Task: estimate the r²SCAN result for In2SiO in I-42d.
Answer: volumetric mass density 5.338 g/cc, nearest-neighbor distance averaged over all atoms 2.337 angstrom, lattice parameter a 5.444 angstrom, lattice parameter c 11.49 angstrom and ⟨d⟩ from the In site to its 2 NNs 2.262 angstrom

Q: What does PBEsol+DMFT give for VNiSi in Pnma (-1.2% [001] uniaxial strain)?
A: The maximum dynamically screened moment of a d shell in the paramagnetic state is 0.361 μB, the maximum instantaneous local moment of a d shell is 1.928 μB and the m*/m_band is 1.371.

Q: What does WC give for Ba5LiZn4 in P4/mmm?
A: The density of states within about 0.2 eV of the Fermi energy is 0.786 states/eV per atom.

Q: What does r²SCAN give for Cd2TaN3 in C2/m (+2.4% [100] uniaxial strain)?
A: The strain energy is 4.593 meV per atom and the uniaxial stress σ (positive in tension) is 4.778 GPa.

Q: What does r²SCAN give for TiTaCo2Al4 in Pmm2 (+1.5% biaxial strain in the (010) plane)?
A: The lattice parameter a is 2.931 angstrom, the lattice constant b is 4.269 angstrom, the lattice parameter c is 9.103 angstrom, the volumetric mass density is 6.628 g/cc, the nearest-neighbor distance averaged over all atoms is 2.521 angstrom and the shortest Al–neighbor distance in the first coordination shell is 2.435 angstrom.

Q: What does PBEsol give for Al5N3As2 in R3m (in the unit cell of Ga5N3As2)?
A: The nearest-neighbor distance averaged over all atoms is 2.054 angstrom and the mean radius of the first coordination shell around the aluminum site is 2.120 angstrom.

Q: What does HSE06 give for MnFe5GeGa in Amm2 (uniaxial [010] strain of +1.5%, laterally clamped)?
A: The magnetization M is 2.34 μB per atom.

Task: estimate the PBEsol result for Cr3C2 in Cmcm ((001) biaxial strain, ε = +2%).
Answer: cell volume per atom 8.9 Å3/atom
When unstrained Cr3C2 (Pnma) is measured, the volume is 8.98 Å³/atom (diffraction).

Q: What does PET-MAD-S 1.6 (machine-learned potential) give for In4N2PSb in Amm2?
A: The bulk elastic modulus is 80 GPa.

Q: What does HSE06 give for PbHg2Te3 in P-3m1 (external pressure of 3 GPa)?
A: The density of states within about 0.2 eV of the Fermi energy is 0.203 states/eV per atom.

Q: What does PBEsol give for Ir7In in Fm-3m?
A: The formation energy per atom is 0.05 eV atom⁻¹.

Task: estimate the HSE06 result for Cu2InAlS2Se2 in P1 (external pressure of 3 GPa).
Answer: calculated band gap 1.93 eV

Task: estimate the MACE-MPA-0 (machine-learned potential) result for Fe2AsTe in P63/mmc.
Answer: bulk elastic modulus 46 GPa

Q: What does MS1 give for NiZnAs in Pmn21 (remark: doubtful: it includes the strain energy of another functional's geometry)?
A: The energy difference ΔE with respect to the F-43m phase is 73.02 meV per atom.

Q: What does SevenNet-l3i5 (machine-learned potential) give for Cs2SrS2O8 in R-3m?
A: The lowest ω_opt(Γ) (< 0 if imaginary) is -48.57 cm-1.

Task: estimate the r²SCAN+rVV10+SOC result for C10H22MnN4O16P4 in P-1 (at 2.5 GPa).
Answer: highest spin moment of any atom 4.567 μB and maximum absolute m_orb over all atomic sites 0.001 μB

Task: estimate the AM05 result for Co3AgAl4 in P4/mmm (external pressure of 1.5 GPa).
Answer: density of states within about 0.2 eV of the Fermi energy 0.495 states/eV per atom

Task: estimate the r²SCAN result for W2Ru5Ni in Amm2 ((001) biaxial strain, ε = +2%).
Answer: mean biaxial stress (tension positive) 11.15 GPa

Q: What does r²SCAN+D3(BJ)-ATM give for SC16 GaAs in Pa-3?
A: The calculated band gap is 0.00 eV.
Experiment gives GaAs (sphalerite, F-43m) a band gap of 1.42 eV (298 K).

Q: What does r²SCAN give for In2AsSb in R3m?
A: The formation energy per atom is -0.29 eV atom⁻¹.

Task: estimate the HSE06 result for CdHgS2 in Pna21 (-1.5% biaxial strain in the (001) plane).
Answer: lattice parameter a 7.132 angstrom, lattice constant b 8.228 angstrom, lattice parameter c 6.898 angstrom, volumetric mass density 6.188 g/cc, nearest-neighbor distance averaged over all atoms 2.536 angstrom and shortest Hg–neighbor distance in the first coordination shell 2.550 angstrom

Q: What does r²SCAN+rVV10 give for alpha-IrSn4?
A: The cell volume per atom is 23.0 Å3/atom.
Measurements on IrSn4 (I41/acd) find a volume of 22.66 Å³/atom (diffraction).

Q: What does HSE06@PBE give for beta-SnSe (+1% [001] uniaxial strain)?
A: The calculated Eg^dir is 0.698 eV.
As measured, unstrained SnSe (Pnma) has a smallest direct gap of 1.3 eV (bulk).

Q: What does PET-OMAD-S (machine-learned potential) give for ZrNb2AlC2 in P63/mmc (remark: without LO-TO splitting)?
A: The highest optical phonon frequency at Γ is 599 cm-1.

Task: estimate the r²SCAN+SOC result for NbMo2Pt2Si6 in Cm.
Answer: density of states within about 0.4 eV of the Fermi energy 0.466 states/eV per atom

Q: What does N12 give for NbP2 in C2/m ((001) biaxial strain, ε = +1%)?
A: The strain energy is 2.950 meV per atom and the mean biaxial stress (tension positive) is 3.423 GPa.

Q: What does SevenNet-0 (machine-learned potential) give for Y4Pt4Ga in C2/m (remark: without LO-TO splitting)?
A: The highest optical phonon frequency at Γ is 201 cm-1.

Q: What does MGGAC give for ZrVSnSe6 in P3m1?
A: The density of states within about 0.2 eV of the Fermi energy is 0.325 states/eV per atom, the spin polarisation near the Fermi level is 84.23 % and the highest spin moment of any atom is 1.627 μB.

Q: What does PBEsol give for RuNi2Pt2Pd in P4/mmm?
A: The density of states within about 0.2 eV of the Fermi energy is 1.530 states/eV per atom, the spin polarisation near the Fermi level is -37.95 %, the isotropic shear modulus μ (Hill approximation) is 114.4 GPa, the Hill-averaged Young's modulus is 298.4 GPa, the elastic tensor component C11 is 423.4 GPa and the elastic tensor component C12 is 160.6 GPa.

Q: What does SOGGA give for LaIr2In2 in I4/mmm?
A: The formation energy per atom is -0.21 eV atom⁻¹.

Q: What does r²SCAN give for Ga3AlPAs3 in Pmm2 (+3% [100] uniaxial strain)?
A: The calculated band gap is 1.28 eV.

Task: estimate the r²SCAN+rVV10 result for HfZrPtS6 in Cm.
Answer: formation energy per atom -1.37 eV atom⁻¹